Calculated properties

Task: estimate the r2SCAN result for Ni₃Pd intermetallic [I4/mmm].
Answer: volume 11.7 Å³/atom

Task: estimate the r²SCAN+rVV10 result for the calcium tin selenide Ca₃SnSe₄ [Pm-3m].
Answer: volume 26.1 Å³/atom

Q: What does r2SCAN give for Ti₉Ge₂N₈ [P6₃/mmc]?
A: The volume is 10.6 Å³/atom.

Task: estimate the PBEsol result for BaZn2(AsO4)2 [R-3].
Answer: volume 13.0 Å³/atom
In the lab, BaZn2(AsO4)2 (P21/c) shows a volume of 15.90 Å³/atom (diffraction).

Q: What does r2SCAN give for GdLaSiO₅ [P2₁/c]?
A: The volume is 13.8 Å³/atom.

Q: What does r2SCAN give for Be2Zn [Fd-3m]?
A: The volume is 9.8 Å³/atom.

Task: estimate the r2SCAN result for Ca₂As₂O₇ [Pnma].
Answer: volume 14.3 Å³/atom

Task: estimate the r2SCAN result for KNb₂Ni₈Bi₂ intermetallic [I4/mmm].
Answer: volume 16.6 Å³/atom

Q: What does r2SCAN give for Zr₂GeSiSbTe [P-4m2]?
A: The volume is 22.0 Å³/atom.

Q: What does r2SCAN give for the vanadium osmium boride V₁₅OsB₁₆ [P-4m2]?
A: The volume is 9.0 Å³/atom.

Q: What does r²SCAN+rVV10 give for Sn₂O₂I [I4/mmm]?
A: The volume is 19.5 Å³/atom.

Q: What does r²SCAN+rVV10 give for Zn₃As₂S₂ [C222]?
A: The volume is 21.4 Å³/atom.

Task: estimate the r²SCAN+rVV10 result for Ba6Sn7S20 [C2/c].
Answer: volume 27.4 Å³/atom
Measurements on Ba6Sn7S20 (C2/c) find a volume of 27.28 Å³/atom (293 K, diffraction).

Q: What does r2SCAN give for the beryllium niobium sulfide BeNb₄S₄ [I4/mcm] (non-spin-polarized)?
A: The volume is 26.0 Å³/atom.

Task: estimate the r2SCAN result for the copper gallium aluminum sulfide CuGaAl₂S₅ [C2].
Answer: volume 20.2 Å³/atom

Task: estimate the r2SCAN result for Pt₃CuAl intermetallic [Cmcm].
Answer: volume 14.1 Å³/atom